Computed values

Calculations on Zr₃Pt in Cmcm with DFT-r2SCAN yield a mean atomic volume of 21.3 Å³ per atom.

Calculations on KAg2PCl6 in R3 with DFT-HSE06 yield a mean atomic volume of 31.8 Å³ per atom.

Calculations on C₁₀H₆Se₂ in P1̄ (external pressure of 0.5 GPa) with HSE06+D3 yield a mean atomic volume of 11.7 Å³ per atom. Experimentally, C10H6Se2 (P-1) at ambient pressure has a volume of 12.25 Å³/atom (298 K, diffraction).

Calculations on FeNi₂B in Pnma with PET-OMat-S (machine-learned potential) yield a mean atomic volume of 9.6 Å³ per atom.

Calculations on Ag₇Cu₂ in I4/mmm with DFT-PBEsol yield a mean atomic volume of 15.5 Å³ per atom.

Calculations on BaHgAsF in P4/nmm (external pressure of 4.5 GPa) with DFT-r2SCAN yield a mean atomic volume of 21.7 Å³ per atom.

Calculations on HfMoSn2S8 in C2/m (+1.6% biaxial strain in the (001) plane) with PET-OMAD-S (machine-learned potential) yield a mean atomic volume of 22.9 Å³ per atom.

With GFN1-xTB (tight binding), we obtain for NbS₂ in Pa3̄ a mean atomic volume of 17.1 Å³ per atom.

With DFT-PBEsol, we obtain for Ca₄CdSn₂ in R3̄m (external pressure of 6 GPa) a mean atomic volume of 26.4 Å³ per atom.

Calculations on TiPtSi₂ in Pmmm with DFT-PBEsol yield a mean atomic volume of 13.9 Å³ per atom.

Calculations on YTaN₂ in P3m1 (P3m1 configuration, 12% heteroatomic pairs) with DFT-PBEsol yield a mean atomic volume of 12.1 Å³ per atom.

With r²SCAN+rVV10, we obtain for Y2Co5P2 in P4/mmm a mean atomic volume of 13.8 Å³ per atom.

With DFT-HSE06, we obtain for Fr2NaLiTe2 in P-4m2 a mean atomic volume of 39.4 Å³ per atom.

Calculations on P in Fmmm (external pressure of 3 GPa) with r²SCAN+rVV10 yield a mean atomic volume of 14.2 Å³ per atom. Experiment gives P (Cmce) at ambient pressure a volume of 19.03 Å³/atom (293 K, diffraction).

Calculations on Ag₂Sb₂MnTe₆ in C2/m with DFT-r2SCAN yield a mean atomic volume of 28.9 Å³ per atom.

With DFT-HSE06, we obtain for alpha-Al₄SiC₄ (external pressure of 3 GPa) a mean atomic volume of 11.0 Å³ per atom. Measurements on Al4SiC4 (P63mc) at ambient pressure find a volume of 11.20 Å³/atom (298 K, diffraction).

Calculations on Te in Pm3̄m with DFT-r2SCAN yield a mean atomic volume of 32.4 Å³ per atom. As measured, Te (P3121) has a volume of 34.00 Å³/atom (diffraction).

Calculations on NaGaO₂ in P6₃/mmc with DFT-PBEsol yield a mean atomic volume of 12.4 Å³ per atom. Experiment gives NaGaO2 (Pna21) a volume of 13.12 Å³/atom (diffraction).

Calculations on NaSO₄ in P1̄ with DFT-HSE06 yield a mean atomic volume of 13.1 Å³ per atom. Experimentally, it has a volume of 12.66 Å³/atom (150 K, diffraction).

Calculations on KRb₃Li₄Te₄ in Pmm2 with DFT-PBEsol yield a mean atomic volume of 30.9 Å³ per atom.

Calculations on orthorhombic-I HfO₂ in Pbca with PET-OMAD-S (machine-learned potential) yield a mean atomic volume of 10.8 Å³ per atom. Experimentally, it has a volume of 11.04 Å³/atom (diffraction).

Calculations on C10F8 in P21/c with rVV10 yield a mean atomic volume of 12.0 Å³ per atom. Experiment gives C10F8 (P21/c) a volume of 11.76 Å³/atom (100 K, diffraction).

Calculations on La5Ag4Cd in P4/mmm (+1% biaxial strain in the (001) plane) with DFT-PBEsol yield a mean atomic volume of 27.0 Å³ per atom.

With DFT-PBEsol, we obtain for In₃BN₂P₂ in P3m1 a mean atomic volume of 16.8 Å³ per atom.

Calculations on alpha-Mg₂V₂O₇ in P2₁/c with r²SCANh yield a mean atomic volume of 11.6 Å³ per atom. Measurements on it find a volume of 11.74 Å³/atom (diffraction).

Calculations on Pt₂GaSn in Fdd2 with DFT-PBEsol yield a mean atomic volume of 18.2 Å³ per atom.

Calculations on Li₅HCl₄ in I4/mmm (uniaxial strain ∥ [110]: +2%) with SevenNet-0+D3(BJ) (machine-learned potential) yield a mean atomic volume of 15.0 Å³ per atom.

With DFT-PBEsol, we obtain for Hf₂ZrVN₄ in Pmmm (external pressure of 6 GPa) (remark: doubtful: the run may have ended in a false, metastable or unconverged electronic or spin state) a mean atomic volume of 10.6 Å³ per atom.

With r²SCAN+rVV10, we obtain for PtRhNiAl₃ in P4mm (uniaxial strain ∥ [110]: +1.2%) a mean atomic volume of 13.1 Å³ per atom.

Calculations on GeH4 in I-43m with SCAN+rVV10 yield a mean atomic volume of 13.8 Å³ per atom.

With DFT-PBEsol, we obtain for Ba₃Ag₃AuIn₂ in Cm (-0.5% (100) biaxial strain) a mean atomic volume of 28.5 Å³ per atom.

Calculations on Fe3In2Si4 in Cmcm with HISS yield a mean atomic volume of 13.3 Å³ per atom.